DFT results

Within DFT (r2SCAN), intermetallic Sc₂Fe₇ [C2/m] is found to have a density of states within about 0.2 eV of the Fermi energy of 0.604 states/eV per atom, a spin polarization around the Fermi energy of -42.38 % and a largest local magnetic moment (spin contribution) of 2.579 μ_B.
Within rVV10, C₁₄H₂₄N₂NiO₁₅P₄ [C2/c] (remark: without LO-TO splitting) is found to have a maximum zone-center phonon frequency (no LO-TO splitting) of 3300 cm-1.
magnesium aluminum silicide (Mg₂AlSi₂) [Immm] (uniaxially strained by -0.8% along [010]) was studied in DFT (r2SCAN), where its lattice parameter a equals 3.963 Å, its unit-cell parameter b equals 5.501 Å, its c-axis length equals 8.182 Å, its theoretical density equals 2.453 g cm⁻³, its mean nearest-neighbour distance equals 2.567 Å and its shortest Al–neighbor distance in the first coordination shell equals 2.543 Å.
Within AK13, C8H5NiS5 [P21] (at 6 GPa) is found to have a largest local magnetic moment (spin contribution) of 0.429 μ_B.
Bi₃SbSeTe₅ [R3m] was studied in PET-OMat-S+D3(BJ) (machine-learned potential), where its heat of formation equals -0.22 eV atom⁻¹.
Au2AgCu2Sn2 [C2/m] was studied in DFT (r2SCAN), where its theoretical density equals 11.25 g cm⁻³, its mean nearest-neighbour distance equals 2.632 Å, its lattice parameter a equals 10.15 Å, its unit-cell parameter b equals 4.387 Å, its c-axis length equals 5.865 Å and its angle between the a and c axes of the conventional cell equals 101.7 °.
calcium hafnium lead oxide (CaHfPb₂O₆) [P4mm] was studied in LDA+U, where its electron effective mass m* equals 0.30 m0.
PbCd₂Se₂Te [P3m1] (in the Cd₂HgSe₂Te lattice) was studied in DFT (r2SCAN), where its computed band gap Eg equals 0.87 eV.
chromium boride (Cr₅B₃) [I4/mcm] (at p = 12 GPa) was studied in DFT (r2SCAN), where its volumetric change equals -3.524 %.
Within r2SCAN+D3(BJ), C₁₈H₈B₂N₄O₄ [P1̄] (remark: without LO-TO splitting) is found to have a maximum zone-center phonon frequency (no LO-TO splitting) of 3234 cm-1.
TaAg₃SSe₃ [R3m] ((112̄0)-plane biaxial strain: -1%) was studied in hybrid DFT (HSE06), where its c-axis length equals 10.98 Å, its theoretical density equals 5.310 g cm⁻³, its mean nearest-neighbour distance equals 2.452 Å, its shortest Se–neighbor distance in the first coordination shell equals 2.455 Å, its largest Se–ligand distance in the first coordination shell equals 2.656 Å and its lattice strain perpendicular to the (112̄0) planes equals 0.763 %.
indium tungsten oxide (In₆WO₁₂) [R3̄] (uniaxially strained by +3.6% along [0001]) was studied in PET-OMAD-S (machine-learned potential), where its volume equals 12.5 Å³ per atom. In experiments on unstrained In6WO12 (R-3), the volume is 12.19 Å³/atom (diffraction).
Sn₄Si₇C [P3m1] was studied in vdW-DF, where its density of states within about 0.4 eV of the Fermi energy equals 0.128 states/eV per atom.
CaNbVO6 [Cm] (+1.5% shear strain between [010] and [100]) was studied in hybrid DFT (HSE06), where its computed band gap Eg equals 4.05 eV.
intermetallic Ti₂TaFe [I4/mmm] was studied in DFT-PBEsol, where its theoretical density equals 9.313 g cm⁻³, its mean nearest-neighbour distance equals 2.632 Å, its lattice parameter a equals 4.232 Å, its c-axis length equals 13.24 Å and its average of the 8 shortest interatomic distances from the Fe site equals 2.582 Å.
Within DFT (r2SCAN), TeSe [P6₃mc] is found to have a density of states within about 0.2 eV of the Fermi energy of 0.359 states/eV per atom, a mean Fermi velocity ⟨vF⟩ of 3.076 10⁵ m/s and a total-energy difference E − E_P1 of 367.5 meV atom⁻¹.
cadmium zinc telluride (Cd₃Zn₅Te₈) [R3m] was studied in MS-PBEl, where its hole eff. mass (directional harmonic avg.) equals 0.265 m0.
CaMgCu2P2 [P-3m1] was studied in MACE-MPA-0 (machine-learned potential), where its heat of formation equals -0.64 eV atom⁻¹.
Within vdW-DF2, intermetallic CuAg₂In₂ [P3̄m1] (remark: doubtful: it includes the strain energy of another functional's geometry) is found to have a heat of formation of 0.26 eV atom⁻¹.
Within DFT (r2SCAN), lead tin telluride (Pb₅Sn₂Te₇) [Immm] is found to have a volume of 34.2 Å³ per atom.
magnesium lanthanum oxide (Mg₃La₂O₆) [R3m] was studied in DFT-PBEsol (remark: doubtful: the cell is unstable against strain in DFT), where its shear modulus (VRH average) equals 21.91 GPa, its E_Hill equals 61.40 GPa, its single-crystal elastic constant C11 equals 136.7 GPa, its single-crystal elastic constant C12 equals 90.08 GPa, its single-crystal elastic constant C13 equals 76.83 GPa and its single-crystal elastic constant C33 equals 173.1 GPa.
Within r2SCAN-L, intermetallic Hf₂FeCu [P4/mmm] is found to have a density of states within about 0.2 eV of the Fermi energy of 0.703 states/eV per atom and a mean Fermi velocity ⟨vF⟩ of 3.232 10⁵ m/s.
Within OFR2, In₃Al₃P₂As₃Sb [Pmm2] is found to have a volume of 25.3 Å³ per atom.
Within rVV10, C₁₀H₆Cl₂N₂S₂ [P1̄] (at p = 1 GPa) is found to have an electron effective mass m* of 0.80 m0.